First-principles data

When Ag1 S4 Sn2 Y1 in P2/m, No. 10 (uniaxially strained by +2% along [001]) is calculated with DFT (r2SCAN), the cell volume per atom is 23.2 A^3/atom.
When Au1 La3 S6 in P-1, No. 2 ((001) in-plane biaxial strain of -3.6%) is calculated with DFT (r2SCAN), the computed lowest direct bandgap is 1.219 eV.
We ran optB88-vdW on Cs2 I4 Se1 in I4/mmm, No. 139 ((001) in-plane biaxial strain of +1.2%) and found that its minimum optical phonon frequency ω_min at the Γ point (imaginary modes negative) is 10.80 cm⁻¹.
When MgZrAuZn in F-43m is calculated with PBEsol+SOC, the cell volume per atom is 17.7 A^3/atom.
We ran DFT (r2SCAN) on Hf3Ga5 in Pmmm and found that its calculated density is 10.47 g/cc, its average nearest-neighbor distance is 2.798 Å, its length of lattice vector a is 3.942 Å, its lattice constant b is 4.134 Å, its c-axis lattice parameter is 8.603 Å and its average of the 12 shortest interatomic distances from the Hf site is 2.933 Å.
We ran hybrid DFT (HSE06) on ordered PbS0.8Te0.2 in I-4m2, No. 119 (remark: without LO-TO splitting) and found that its ω_max(Γ) is 221 cm⁻¹.
We ran DFT (r2SCAN) on Al2 B2 Ga1 N5 in Imm2, No. 44 (pressurized to 4 GPa) and found that its longest N bond length in the first coordination shell is 1.917 Å and its relative change in volume ΔV/V0 is -1.510 %.
We ran DFT-PBEsol on Er1 O2 Sc1 in R-3m, No. 166 and found that its cell volume per atom is 16.2 A^3/atom.
When cubic antiperovskite Li3OI is calculated with DFT-PBEsol, the static dielectric constant ε0 is 11.9.
When ordered Sr0.8Ba0.2O in I4/mmm, No. 139 is calculated with DFT (r2SCAN), the minimum optical phonon frequency ω_min at the Γ point (imaginary modes negative) is 64.07 cm⁻¹, the average high-frequency dielectric constant is 3.599, the orientationally averaged refractive index in the long-wavelength limit is 1.897 and the optical anisotropy Δn (ne − no) is -0.004.
We ran evGW0@r²SCAN on B4 N3 P1 in Cm, No. 8 ((001) biaxial strain, ε∥ = -1.5%, ε⊥ = 0) and found that its computed lowest direct bandgap is 2.086 eV.
We ran DFT (r2SCAN) on Al4 As1 B2 P5 in P3m1, No. 156 (remark: without LO-TO splitting) and found that its ω_max(Γ) is 712 cm⁻¹.
When Al1 O3 Y1 in R-3c, No. 167 is calculated with hybrid DFT (HSE06), the computed lowest direct bandgap is 6.856 eV.
We ran MACE-MPA-0 (machine-learned potential) on Co4 Mo1 in I4/m, No. 87 and found that its compression modulus is 225 GPa.
We ran LAK on Ca2 O4 Sn1 in I4/mmm, No. 139 and found that its cell volume per atom is 13.9 A^3/atom. In experiments on Ca2 O4 Sn1 (Pbam), the volume is 13.02 Å³/atom (diffraction).
We ran hybrid DFT (HSE06) on I2 K1 Tl1 in R3m, No. 160 and found that its average electron effective mass is 0.37 m₀.